r²SCAN+U+rVV10 predicts that CuMnO2F2 in Cmmm has a d ln M/d ln V of 0.09 and a bulk modulus B of 63.0 GPa.
r²SCAN+U predicts that Sr4Fe3InO12 in Im-3m has a d ln M/d ln V of 0.46 and a bulk modulus B of 154 GPa.
r2SCAN gives double hexagonal close-packed Y a d ln M/d ln V of 0.75 and a bulk modulus B of 39.0 GPa. In the lab, Y (hcp, P63/mmc) shows a bulk modulus of 40 GPa (equation of state fit).
r²SCAN+rVV10 gives Ho6FeSb2 in P-62m (remark: 4f moments left out) a d ln M/d ln V of -0.07 and a bulk modulus B of 65.3 GPa.
r2SCAN predicts that Mn3Te2Se2 in C2/m has a d ln M/d ln V of 0.39 and a bulk modulus B of 45.8 GPa.
r2SCAN predicts that V2Ni3Ga in Cmmm has a d ln M/d ln V of 1.81 and a bulk modulus B of 181 GPa.
r2SCAN gives ZrNbMn4 in C2/m a d ln M/d ln V of 1.57 and a bulk modulus B of 91.5 GPa.
r2SCAN predicts that WCrFe in Imma has a d ln M/d ln V of 3.97 and a bulk modulus B of 229 GPa.
r²SCAN+U predicts that Y4Ni3MnO12 in P-1 has a d ln M/d ln V of 0.52 and a bulk modulus B of 193 GPa.
r2SCAN gives DyMnGa in P-62m (remark: 4f moments left out) a d ln M/d ln V of 0.45 and a bulk modulus B of 74.9 GPa.
r2SCAN gives Cr3PdP4 in Pm a d ln M/d ln V of 1.78 and a bulk modulus B of 97.1 GPa.
r2SCAN gives La2CoNiGe4 in Amm2 a d ln M/d ln V of 2.80 and a bulk modulus B of 96.1 GPa.
r2SCAN gives SrYIrO6 in P-31c a d ln M/d ln V of 0.01 and a bulk modulus B of 71.5 GPa.
r2SCAN gives hexagonal Fe7C3 a d ln M/d ln V of 0.71 and a bulk modulus B of 245 GPa. As measured, Fe7C3 (P63mc) has a bulk modulus of 186 GPa (hexagonal, ferromagnetic, 300 K, powder XRD in diamond-anvil cell).
r2SCAN predicts that CaPd2F11 in I4/mcm has a d ln M/d ln V of 0.01 and a bulk modulus B of 57.9 GPa.
r2SCAN gives CrMnSb2 in P-3m1 a d ln M/d ln V of 0.60 and a bulk modulus B of 66.3 GPa.
r2SCAN predicts that Ta3MnAl2C in Fd-3m has a d ln M/d ln V of 1.80 and a bulk modulus B of 200 GPa.
r2SCAN predicts that Ti2PdAu in P4/mmm has a d ln M/d ln V of 0.89 and a bulk modulus B of 153 GPa.
r2SCAN predicts that cubic double perovskite Ba2MgReO6 has a d ln M/d ln V of 0.07 and a bulk modulus B of 136 GPa.
r²SCAN+rVV10 gives Y10Bi3Sb3 in P-62m a d ln M/d ln V of 2.39 and a bulk modulus B of 67.5 GPa.
r²SCAN+rVV10 gives BiCrTe2 in R-3m a d ln M/d ln V of 0.61 and a bulk modulus B of 47.0 GPa.
r2SCAN gives Fe2PtAu in Pmmm a d ln M/d ln V of 0.32 and a bulk modulus B of 177 GPa.
r2SCAN predicts that Mn7AuN2 in P4/mmm has a d ln M/d ln V of 0.56 and a bulk modulus B of 141 GPa.
r2SCAN gives ZrNi6Ga in P4/mmm a d ln M/d ln V of 1.81 and a bulk modulus B of 195 GPa.